Simulation summary

Task: estimate the r²SCAN+U+rVV10 result for Bi2NiMn2O8 in C2/m (remark: the magnetic order is undecided).
Answer: maximum local moment m_max 2.64 μ_B, magnetic polarization J 0.00 T and energy of the lowest non-ferromagnetic order relative to the ferromagnetic state -9 meV per magnetic atom

Task: estimate the r2SCAN result for AlB2-type ScB2 (face: (0 0 1)).
Answer: (001) surface energy (lowest-energy termination) 2.58 J/m^2 and Φ_(001) (most stable termination) 4.01 eV

Task: estimate the HSE06, as a correction to r²SCAN+rVV10 result for the (001) surface of NaBaBi(BO3)2 in P-1 (against: Si).
Answer: ionisation potential at the HSE06 level 5.23 eV and electron affinity χ calculated with HSE06 0.47 eV

Task: estimate the r2SCAN result for the (130) surface of Sc4SiS2 in Cmcm.
Answer: work function φ 3.43 eV

Q: What does r²SCAN+rVV10 give for Zn2Be4SeS5 in No. 8?
A: The K0 is 89 GPa.

Q: What does r²SCAN+rVV10 give for the (100) Mg2GeTe4 surface in No. 227?
A: The work function φ is 5.17 eV.

Q: What does r2SCAN give for YPd in No. 198?
A: The magnetic moment is 0.00 Bohr magnetons per atom.

Q: What does r2SCAN give for V3AuC2 in No. 164 (remark: with spin-orbit coupling)?
A: The decomposition energy ΔEd (compound minus competing phases) is 33 meV atom⁻¹.

Q: What does HSE06 give for Ni3V2O8 in R-3m?
A: The computed smallest direct gap is 4.26 eV, the density is 4.87 g/cm^3 and the decomposition energy ΔEd (compound minus competing phases) is 19 meV atom⁻¹.
When Ni3V2O8 (Cmce) is measured, the density is 4.86 g/cm³ (powder, X-ray density, X-ray and neutron diffraction). When Ni3V2O8 (Kagome staircase, Cmce) is measured, the band gap is 2.29 eV (single crystal, 300 K, optical absorption).

Task: estimate the r²SCAN+D4 result for B2TeO6 in No. 14.
Answer: modulus of elasticity in shear 54 GPa and Young's modulus 125 GPa

Q: What does r2SCAN give for Nb11MnSi24 in No. 21?
A: The K0 is 175 GPa.

Task: estimate the r²SCAN+rVV10 result for BaSc2RuSb in No. 139.
Answer: computed band gap Eg 0.00 eV

Q: What does r2SCAN give for Li2CuAsS4 in No. 82?
A: The modulus of elasticity in shear is 20 GPa and the Young's modulus is 53 GPa.

Q: What does r²SCAN+rVV10 give for Li18(AsO5)(AsO4)5 in No. 1?
A: The density is 3.22 g/cm^3, the decomposition energy ΔEd (compound minus competing phases) is 43 meV atom⁻¹ and the cohesive energy per atom is 4.46 eV per atom.

Task: estimate the HSE06 result for BeSi2CN2 in No. 119.
Answer: E_f -0.92 eV per atom

Task: estimate the r2SCAN result for KHf2N3 in P-3m1.
Answer: K0 144 GPa